Computed values

r2SCAN+D3(BJ) run on trigonal Al3As2Sb [P3m1], ε_[0001] = +0.75%, uniaxial finished: volume per atom = 24.8 Å^3/atom
PBE+D3(BJ) run on AlN, +0.8% isotropic strain within the (10-10) plane finished: volume per atom = 10.5 Å^3/atom [measured: unstrained AlN (P63mc): volume 10.43 Å³/atom (diffraction)]
PW91 run on In2PAs [Cm] finished: volume per atom = 28.0 Å^3/atom
DFT-PBEsol run on BaSnP2O8 [C2/m], +0.8% uniaxial strain along [001] finished: volume per atom = 14.2 Å^3/atom [measured: unstrained BaSnP2O8 (C2/m): volume 14.13 Å³/atom (293 K, diffraction)]
MACE-MPA-0 (machine-learned potential) run on orthorhombic Co2IrAg [Pmm2] finished: volume per atom = 13.9 Å^3/atom
PET-OMAD-S (machine-learned potential) run on monoclinic Ti7NbN8 [C2/m], ε_[100] = +1%, uniaxial finished: volume per atom = 9.5 Å^3/atom
DFT-PBE run on Na2H2NI [Pm] finished: volume per atom = 17.6 Å^3/atom
PET-OMAD-S (machine-learned potential) run on tetragonal HfTiO4 [I-4m2], ε_[001] = -1%, uniaxial finished: volume per atom = 12.5 Å^3/atom
PBE+D3(BJ) run on trigonal Hf3SnS3Se5 [P3m1] finished: volume per atom = 23.6 Å^3/atom
CHGNet 0.3.0 (machine-learned potential) run on rhombohedral Si5C3Ge2 [R3m], under 10 GPa pressure (remark: doubtful: it relaxed to a cell whose proportions differ from the given one's by over 8%) finished: volume per atom = 12.6 Å^3/atom
PBE+U run on tetragonal SnO2 [P42/nmc] finished: volume per atom = 12.1 Å^3/atom [measured: SnO2 (P42/mnm): volume 11.92 Å³/atom (diffraction)]
DFT-PBE run on rhombohedral InGaAl2O6 [R3], -1.2% isotropic strain within the (0001) plane finished: volume per atom = 10.0 Å^3/atom